formula, space group, system, expt., theory, remark, result
monoclinic BrC3N, "P2_1/m, monoclinic", -, -, HSE06+D3, -, lowest zone-centre optic mode frequency (negative when imaginary) -50.72 cm-1
orthorhombic carbon disulphide, "Cmce, orthorhombic", under 3 GPa, -, PET-OMAD-S+D3(BJ) (machine-learned potential), doubtful: it relaxed to a cell whose proportions differ from the given one's by over 8%, lowest zone-centre optic mode frequency (negative when imaginary) 62.76 cm-1
A-lanthana, -, -, "La2O3 (C-form, Ia-3): optical gap 5.6 eV (film, onset of strong absorption, UV absorption edge)", r2SCAN0, -, calculated E_g^dir 6.494 eV
monoclinic Cd2K2SnTe4, "C2/m, monoclinic", -, -, LDA, doubtful, directionally averaged hole effective mass (harmonic mean) 0.492 m_e
rhombohedral GeO3Sn, "R-3, rhombohedral", -, -, r2SCAN+rVV10, -, formation energy -1.7 eV atom⁻¹
tetragonal ordered Sn0.375Ge0.625, "I-42m, tetragonal", -, -, PBEsol, doubtful: the cell and its end members may not have kept one structure, "mixing enthalpy (reference states: Sn and Ge, both in space group I41/amd) 33.27 meV/atom"
rhombohedral CdIn4O8Zn, "R3m, rhombohedral", -, -, r2SCAN-L, doubtful: it includes the strain energy of another functional's geometry, formation energy -1.7 eV atom⁻¹
NbRh2Al3, P4/mmm, -2% biaxial strain in the (001) plane, -, r2SCAN+rVV10, -, V/N 14 Å3/atom
AgBO2, I-42d, -, -, r2SCAN, -, electron effective mass 0.48 m_e
triclinic Bi4GaIn3S4, "P1, triclinic", -, -, HSE06+D3(BJ), -, directionally averaged hole effective mass (harmonic mean) 0.234 m_e; mixing energy relative to InBiS and GaBiS in the C2/m structure 1.615 meV/atom
AlInTe2, P4/mmm, -, -, r2SCAN, -, crystallographic density D_x 5.949 g/cm3; nearest-neighbor distance averaged over all atoms 3.026 Å; average distance from In to its 6 nearest neighbors 3.026 Å; average distance from Al to its 6 nearest neighbors 3.026 Å
tetragonal Ga3Mg, "P4/mmm, tetragonal", -, -, PBEsol, -, C13 48.48 GPa; C33 79.08 GPa; C44 16.29 GPa; ν_VRH 0.380; aggregate compressional wave velocity V_P 3.778 km s⁻¹; transverse elastic wave velocity in the polycrystal 1.664 km s⁻¹
monoclinic ordered W0.5Mo0.5Si, "P2_1/m, monoclinic", -, -, r2SCAN, -, formation energy -0.2 eV atom⁻¹
orthorhombic HgSeTe2Zn2, "Imm2, orthorhombic", -, -, PBEsol, -, V/N 28 Å3/atom
orthorhombic ordered Si0.5Ge0.5, "Imm2, orthorhombic", "(001) biaxial strain, ε = -2.4%", "Si0.5Ge0.5 (diamond-type random alloy, Fd-3m): highest zone-centre phonon 490 cm⁻¹ (film, 300 K, Raman scattering)", r2SCAN, without LO-TO splitting, maximum zone-center phonon frequency (no LO-TO splitting) 489 cm-1
AuIn2, Fm-3m, -, volume 22.91 Å³/atom (diffraction), MACE-MPA-0 (machine-learned potential), -, V/N 25 Å3/atom
Sn3GeSi6, R3m, +2.25% shear strain between [0001] and [11-20], -, PET-MAD-S 1.6+D3(BJ) (machine-learned potential), -, elastic strain energy 1.132 meV/atom; shear stress 0.703 GPa
cubic spinel germanium(IV) nitride, -, -, "Ge3N4 (phase not stated): formation enthalpy -67 kJ/mol, or -0.099 eV/atom (298 K)", r2SCAN+D3(BJ), -, formation energy -0.1 eV atom⁻¹
monoclinic As2Se3, P21/c, +1.5% biaxial strain in the (010) plane, unstrained As2Se3 (P21/c): volume 25.93 Å³/atom (diffraction), r2SCAN+D3(BJ), -, V/N 27 Å3/atom
In3GaP3Sb, Pmm2, -, -, HSE06, -, bulk elastic modulus 64 GPa
rhombohedral AuCl4Li3, "R3m, rhombohedral", -, -, LDA, -, lowest zone-centre optic mode frequency (negative when imaginary) -47.00 cm-1
tetragonal Ag2AlCu, "P4/mmm, tetragonal", -, -, vdW-DF-cx, -, V/N 15 Å3/atom
monoclinic carbon dioxide, "C2, monoclinic", "(001) biaxial strain, ε = -2%", -, SevenNet-l3i5 (machine-learned potential), -, elastic strain energy 6.240 meV/atom; mean biaxial stress (tension positive) -5.341 GPa
hexagonal Cu5Sc, "P6/mmm, hexagonal", -, -, r2SCAN+rVV10, -, average DOS within approximately ±0.2 eV of the Fermi level 0.550 states/eV per atom